{"compound": "YCd3", "space_group": "Fm-3m, cubic", "system": "at 3 GPa", "method": "DFT (r2SCAN)", "cell volume per atom [A^3/atom]": 22, "expt.": "YCd3 (Fm-3m) at ambient pressure: volume 25.45 Å³/atom (diffraction)"}
{"compound": "wurtzite AlN", "space_group": "P6_3mc, hexagonal", "method": "r2SCAN+D3(BJ)", "computed smallest valence-to-conduction band gap at the same k-point [eV]": 5.006, "expt.": "band gap 6.2 eV (wurtzite, 298 K)"}
{"compound": "kesterite Cu2ZnSnS4", "system": "+1.5% uniaxial strain along [001], other dimensions held", "method": "DFT (PBEsol)", "⟨d_NN⟩ [Å]": 2.318, "d_min(S–first shell) [Å]": 2.292, "longest S–neighbour distance in the first coordination sphere [Å]": 2.452}
{"compound": "Ta3Zr5Si8", "space_group": "Pmm2, orthorhombic", "method": "PET-OMat-S (machine-learned potential)", "remark": "without LO-TO splitting", "top zone-centre optical mode [cm⁻¹]": 366}